DFT results

GaInBAs$_{3}$ (space group P3m1) by GGA-PBE => lowest optical phonon at the zone centre (negative if imaginary) 44.52 cm⁻¹
rock salt gallium(III) arsenide (space group Fm$\bar{3}$m) by DFT-LDA => volume 18.3 Å³/atom [experiment: GaAs (F-43m): volume 22.59 Å³/atom (diffraction)]
Ge$_{2}$SSe, isolated sheet, -1% in-plane biaxial strain by r2SCAN meta-GGA (remark: doubtful: it relaxed to a cell whose proportions differ from the given one's by over 8%) => ionization potential 5.26 eV
Bi2GaInO6 (space group P-6m2) by GGA-PBEsol => lattice constant a 3.675 Å, lattice constant c 12.27 Å, density 8.082 g/cm³, mean distance to the nearest neighbour 2.092 Å
ZnCdO$_{2}$ (space group Cm), under biaxial strain of -4.5% in the (001) plane by GGA-PBE => energy relative to the unstrained cell 23.36 meV/atom, mean in-plane stress, positive in tension -5.736 GPa
zinc blende germanium carbide (space group F$\bar{4}$3m), under biaxial strain of +2% in the (001) plane by GGA-PBEsol => energy relative to the unstrained cell 10.10 meV/atom, mean in-plane stress, positive in tension 6.724 GPa
B11 CuTi, under biaxial strain of +1.5% in the (110) plane by PET-OMat-S (machine-learned potential) => energy relative to the unstrained cell 4.474 meV/atom, mean in-plane stress, positive in tension 3.256 GPa
gamma-silicon nitride (space group Fd$\bar{3}$m), under biaxial strain of +1.5% in the (001) plane by r2SCAN meta-GGA => energy relative to the unstrained cell 6.937 meV/atom, mean in-plane stress, positive in tension 8.761 GPa
TiSiC2 (space group P3m1), -1.2% biaxial strain in the (0001) plane by RPBE (remark: doubtful) => electron effective mass 0.34 m_e
Fe$_{4}$ZrSr (space group F$\bar{4}$3m), NM calculation by DFT-LDA (remark: doubtful: it includes the strain energy of another functional's geometry) => energy relative to the ferromagnetic start 98.07 meV per Fe atom
CdHfBr6 (space group R3) by PET-OMAD-S+D3(BJ) (machine-learned potential) => formation energy -1.43 eV/atom
vacancy-ordered double perovskite cesium hexaiodostannate, uniaxial strain ∥ [111]: +2% by GGA-PBE => volume 49.1 Å³/atom [experiment: unstrained Cs2SnI6 (Fm-3m): volume 43.67 Å³/atom (293 K, diffraction)]